When half-Heusler YPtSb is calculated with BLYP, the cell volume per atom is 25.5 A^3/atom. Measurements on YPtSb (F-43m) find a volume of 23.05 Å³/atom (diffraction). When beta-Na2S2 is calculated with PBE, the cell volume per atom is 22.7 A^3/atom. In the lab, Na2S2 (R-3m) shows a volume of 26.23 Å³/atom (diffraction). When GaV4S8 (F-43m, No. 216) is calculated with vdW-DF2, the cell volume per atom is 19.3 A^3/atom. As measured, GaV4S8 (F-43m) has a volume of 17.34 Å³/atom (diffraction). We ran r2SCAN on BaMnO3 (P6_3mc, No. 186) and found that its cell volume per atom is 13.6 A^3/atom. As measured, BaMnO3 (P63/mmc) has a volume of 13.03 Å³/atom (diffraction). When SiI4 (Pa-3, No. 205) is calculated with BEEF-vdW, the cell volume per atom is 51.7 A^3/atom. As measured, it has a volume of 42.98 Å³/atom (diffraction). We ran optB86b-vdW on KNbO3 (Pm-3m, No. 221) and found that its cell volume per atom is 12.8 A^3/atom. Measurements on KNbO3 (P4mm) find a volume of 12.98 Å³/atom (diffraction). We ran MS2 on UB4 (P4/mbm, No. 127) and found that its cell volume per atom is 9.6 A^3/atom. In the lab, it shows a volume of 9.97 Å³/atom (diffraction). We ran r2SCAN+D4 on rocksalt RbF and found that its cell volume per atom is 22.2 A^3/atom. In the lab, it shows a volume of 22.43 Å³/atom (diffraction). When rock-salt EuTe (Fm-3m) is calculated with LDA, the cell volume per atom is 31.3 A^3/atom. As measured, EuTe (Fm-3m) has a volume of 35.68 Å³/atom (diffraction). We ran r2SCAN+rVV10 on β-GaS and found that its cell volume per atom is 21.6 A^3/atom. Experiment gives it a volume of 21.57 Å³/atom (diffraction). We ran vdW-DF-cx on Ruddlesden–Popper Sr3Ti2O7 (I4/mmm, No. 139) and found that its cell volume per atom is 12.8 A^3/atom. Measurements on Sr3Ti2O7 (I4/mmm) find a volume of 12.92 Å³/atom (diffraction). We ran r2SCAN0 on spinel CoCr2O4 and found that its cell volume per atom is 10.2 A^3/atom. When CoCr2O4 (Fd-3m) is measured, the volume is 10.34 Å³/atom (diffraction).